Computed values

Calculations on KLaSn2O6 [P4/mmm] (+1.5% uniaxial strain along [001]) with GGA-PBEsol yield an atomic volume of 13 Å^3/atom.
Calculations on monoclinic LiInSe [C2/m, monoclinic] with GGA-PBEsol yield an atomic volume of 26 Å^3/atom.
Calculations on MgLa2Ge2 [P4/mbm] (-3% uniaxial strain along [110]) with PET-OMat-S (machine-learned potential) yield an atomic volume of 26 Å^3/atom.
Calculations on cubic In4As3P [P-43m, cubic] (+2.25% strain applied along the [001] axis) with GGA-PBE yield an atomic volume of 29 Å^3/atom.
With GGA-PBEsol, we obtain for tetragonal MoWO6 [P4/mmm, tetragonal] (at 12 gigapascals) an atomic volume of 13 Å^3/atom.
With GGA-PBEsol, we obtain for tetragonal MnRbSb [P4/nmm, tetragonal] (+1.5% equibiaxial strain in (001)) an atomic volume of 30 Å^3/atom. In the lab, unstrained MnRbSb (P4/nmm) shows a volume of 31.60 Å³/atom (diffraction).
Calculations on cubic PtMg2Li [Fm-3m, cubic] (+1% equibiaxial strain in (111)) with PET-OMAD-S (machine-learned potential) yield an atomic volume of 16 Å^3/atom.
Calculations on trigonal Ni6Co2Si3Ge [P3m1, trigonal] (at 15 gigapascals) with PET-OMat-S (machine-learned potential) yield an atomic volume of 10 Å^3/atom.
Calculations on monoclinic W4S3Se5 [Cm, monoclinic] (-1.5% equibiaxial strain in (100)) with PBE+D3(BJ) yield an atomic volume of 18 Å^3/atom.
Calculations on hexagonal BiIn3Pd8 [P-6m2, hexagonal] with vdW-DF-C09 yield an atomic volume of 17 Å^3/atom.
With r²SCAN, we obtain for tetragonal NbFePb2O6 [P4/mmm, tetragonal] an atomic volume of 13 Å^3/atom.
Calculations on monoclinic Mg3Cd5Te8 [Cm, monoclinic] with GGA-PBE yield an atomic volume of 36 Å^3/atom.